Within DFT-PBEsol, the (11-20) surface of CdHgSSe (P3m1) (4.3 Å film) is found to have an electron affinity of 4.0 eV. An ultrathin sheet of 3R-MoSe₂ (No. 160) (1-layer) was studied in PBE+D3(BJ), where its electron affinity equals 3.7 eV. MgSr₂H₆(101̄0) (No. 164) (thickness t = 4.7 Å) was studied in DFT-PBEsol, where its electron affinity equals 1.3 eV. Within hybrid DFT (HSE06), TiNaRbF₆(110) (No. 216) (thickness t = 12.0 Å) is found to have an electron affinity of 3.5 eV. Within SCAN, Mg₂AsCl(112̄0) (No. 160) (thickness t = 4.4 Å) is found to have an electron affinity of 3.5 eV. Within DFT-PBE, ordered In₀.₄Ga₀.₂Al₀.₄As(010) (No. 8) (thickness t = 6.3 Å) is found to have an electron affinity of 4.7 eV. Within DFT (r2SCAN), the (11-20) surface of KCaCO3F (P-6m2) (5.2 Å film) is found to have an electron affinity of 1.3 eV. AlIn₂Sb₃(100) (No. 119) (thickness t = 9.1 Å) was studied in HSE06@PBE, where its electron affinity equals 3.7 eV. Within HSE06@PBE, Cd₃SeTe₂(112̄0) (No. 156) (thickness t = 6.9 Å) is found to have an electron affinity of 3.8 eV. Within hybrid DFT (HSE06), CuLaOSe(100) (No. 129) (thickness t = 8.0 Å) is found to have an electron affinity of 1.9 eV. An ultrathin sheet of CoCr₃S₄Br₄ was studied in DFT (r2SCAN), where its electron affinity equals 5.9 eV. ordered Hf₀.₅Zr₀.₅O₂(010) (No. 11) (thickness t = 7.2 Å) was studied in DFT (LDA), where its electron affinity equals 2.7 eV. VNbBi₂O₈(100) (No. 119) (thickness t = 7.4 Å) was studied in DFT-PBEsol, where its electron affinity equals 4.2 eV. Within DFT-PBE, beta-Si₃N₄(0001) (thickness t = 5.8 Å) is found to have an electron affinity of 3.8 eV. Measurements on Si3N4 (amorphous) find an electron affinity of 2.1 eV. An ultrathin sheet of 3R-MoS₂ (No. 160) (3 layers thick) was studied in PBE0@PBE (remark: doubtful), where its electron affinity equals 3.7 eV. In experiments on MoS2 (P63/mmc), the electron affinity is 4 eV. Within DFT (LDA), Ca₃S₂Se(112̄0) (No. 187) (thickness t = 10.0 Å) is found to have an electron affinity of 2.7 eV. Within PBE0@PBE, an ultrathin sheet of ordered W₀.₅Mo₀.₅Te₂ (No. 8) (3 layers thick) (remark: doubtful) is found to have an electron affinity of 3.3 eV. Within MS2, cubic GaAs(110) (thickness t = 4.0 Å) is found to have an electron affinity of 3.7 eV. As measured, it has an electron affinity of 4.05 eV (single crystal, (110) face, cleaved surface). An ultrathin sheet of SnTiZrSe₆ was studied in DFT-PBEsol, where its electron affinity equals 5.4 eV. Within DFT (LDA), rock-salt PbTe(110) (thickness t = 9.1 Å) is found to have an electron affinity of 4.2 eV. Measurements on PbTe (cubic, Fm-3m) find an electron affinity of 4.6 eV (298 K). Within DFT-PBEsol, the (11-20) surface of BGaAlSb3 (P3m1) (8.3 Å film) is found to have an electron affinity of 4.3 eV. A sheet of WSSe (P-3m1) (4 layers) was studied in PBE+D3(BJ), where its electron affinity equals 3.6 eV. The (11-20) surface of InGaPAs (R3m) (10.4 Å film) was studied in PBEsol+D3(BJ), where its electron affinity equals 4.0 eV. Within HSEsol, ZB InP(110) (thickness t = 6.2 Å) is found to have an electron affinity of 4.5 eV. Experiment gives the (110) surface of InP (F-43m) an electron affinity of 4.4 eV ((110) face, derived from the photoelectric threshold).